Computed values

In2Ga3PAs4 [R3m], (11-20) surface, 8.2 Å film / r2SCAN / surface energy 0.63 J/m2
Nb$_2$Br$_5$Cl$_3$ [Cm] / PBE+D3(BJ) / volume 27.3 Å³/atom
Si$_2$COS [Cc], neutral C-site vacancy (VC), supercell size: 30 atoms / HSE06@PBE / calculated widest gap near the Fermi level 2.922 eV / calculated gap between filled and empty levels 2.922 eV
HfSe (11-20) [P-6m2], t$_{film}$ = 8.7 Å / SevenNet-l3i5 (machine-learned potential) / surface energy 1.05 J/m2
Al3P2As [C222], neutral As-on-Al antisite (next to 2 As and 2 P), 24-atom cell, from the pure elements / PBE+D3 (remark: doubtful: it includes the strain energy of another functional's geometry) / formation energy 2.46 eV
fcc Au (311), t$_{film}$ = 6.2 Å / PBEsol / mean distance to the nearest neighbour 2.775 Å / distance between the film's outermost nuclei 4.657 Å / shortest distance between two atoms 2.767 Å
CsLiBr$_2$ [P4/nmm], neutral Li-site vacancy (VLi), supercell size: 32 atoms / PBE / mean outward shift of the defect site's first shell of neighbours 0.177 Å / largest shift of a host atom 0.268 Å
WMoSi$_4$ [C2/m] / SevenNet-l3i5 (machine-learned potential) / shear modulus (Hill average) 97.61 GPa / Young's modulus (Hill average) 253.9 GPa
LiCd [Fd-3m] / PET-OMAD-S (machine-learned potential) / formation energy -0.28 eV/atom
Ge [P43212], (001) surface, 8.9 Å film, hydrogen-capped / HSE06 / calculated band gap 1.89 eV
Pd [Fm-3m], neutral C interstitial, 27-atom cell / r2SCAN (remark: doubtful) / density of states within about 0.4 eV of the Fermi level 1.258 states/eV per atom
α-MoTe$_2$, Fe substitutional on Mo (FeMo), doped at 1 in 8, biaxially strained by +2% in the (0001) plane / r2SCAN+rVV10 / net spin moment of the cell 2 μB / largest spin moment on one atom 2.563 μB
HfSTe [P-1] / PBE+D3(BJ) (remark: doubtful: it relaxed to a cell whose proportions differ from the given one's by over 8%) / calculated band gap 0.00 eV
HfZrO4 [Pc] / HSE06@PBE / calculated smallest direct gap 6.192 eV
Lu$_2$TaNbO$_8$ [P2], P substitutional on O (PO) (site 2 of 4), 1 in every 16 substituted / PBEsol (remark: doubtful: it includes the strain energy of another functional's geometry) / substitution energy 7.82 eV
CdZnSSe [Pmm2], neutral Zn-on-Cd antisite defect (ZnCd), biaxial ε$_∥$ = +0.75% on (100) ≡ {100}_tet, 32 atoms/cell / HSE06@PBE / calculated widest gap near the Fermi level 1.856 eV / calculated gap between filled and empty levels 1.856 eV [experiment: Cd0.5Zn0.5S0.5Se0.5 (wurtzite, P63mc): band gap 2.45 eV (film, 300 K, optical transmission)]
HfTiGe2Si2 [C2], (100) surface, 4.4 Å film / PBE / mean distance to the nearest neighbour 2.522 Å / distance between the film's outermost nuclei 4.192 Å / shortest distance between two atoms 2.451 Å
In$_2$Ga$_2$Se$_3$Te [P3m1], Pb substitutional on In (PbIn) (site 1 of 2), 1 in every 8 substituted / HSE06 (remark: doubtful) / net spin moment of the cell 0.000 μB / largest spin moment on one atom 0.000 μB
SiO2, (100) film, about 8 Å thick, with S for the outermost O / HSEsol / calculated band gap 1.60 eV
SnSi$_7$ [P3m1] / LDA / density of states within about 0.4 eV of the Fermi level 0.093 states/eV per atom
orthorhombic SnSe [Pnma], freestanding sheet, 2 monolayers / rev-vdW-DF2 / calculated band gap 0.78 eV [experiment: SnSe (alpha phase monolayer, staggered black-phosphorus type, Pnma): band gap 2.12 eV (monolayer, film, 4.2 K, scanning tunneling spectroscopy)]
Sn$_2$GeCSi$_8$ [Cm] / PET-OMat-S (machine-learned potential) / volume 22.3 Å³/atom
GeSnSSe [R3m], neutral Ge-site vacancy (VGe), supercell size: 28 atoms / HSE06 / calculated gap between filled and empty levels 0.000 eV
Bi$_2$InSbS$_2$Te$_4$, freestanding sheet / revPBE+D3(BJ) (remark: doubtful) / ionization potential 5.16 eV
BaPd$_2$As$_2$ [P2/m], neutral As-site vacancy (VAs), supercell size: 30 atoms / PBEsol / mean outward shift of the defect site's first shell of neighbours -0.066 Å / largest shift of a host atom 0.218 Å
ilmenite-type ZnSnO$_3$ [R-3] / PBE+D3 (remark: doubtful: it includes the strain energy of another functional's geometry) / formation energy -1.51 eV/atom
BaGe5 [Imma], (110) surface, 8.4 Å film / rSCAN / density of states within about 0.2 eV of the Fermi level 0.312 states/eV per atom
Ba$_2$Sc$_4$HfZrO$_{12}$ [Pm] / LDA (remark: doubtful) / hole mass (harmonic mean over directions) 1.536 m_e
Al1 As3 B1 In1 [Imm2, orthorhombic], (100) slab, slab thickness = 5.7 Å / revPBE+D3(BJ) (remark: doubtful: it includes the strain energy of another functional's geometry) / surface energy 0.96 J/m2
CrB-type VB (001), t$_{film}$ = 5.9 Å / PBE / surface energy 3.90 J/m2
hcp Hf, neutral interstitial H atom (H$_{i}$), supercell size: 36 atoms / vdW-DF-cx / density of states within about 0.4 eV of the Fermi level 0.873 states/eV per atom
PbSi$_2$C$_3$ [P6$_3$mc], neutral Pb-site vacancy (VPb), supercell size: 36 atoms / HSE06+D3(BJ) / calculated gap between filled and empty levels 0.000 eV / net spin moment of the cell 2 μB / largest spin moment on one atom 0.376 μB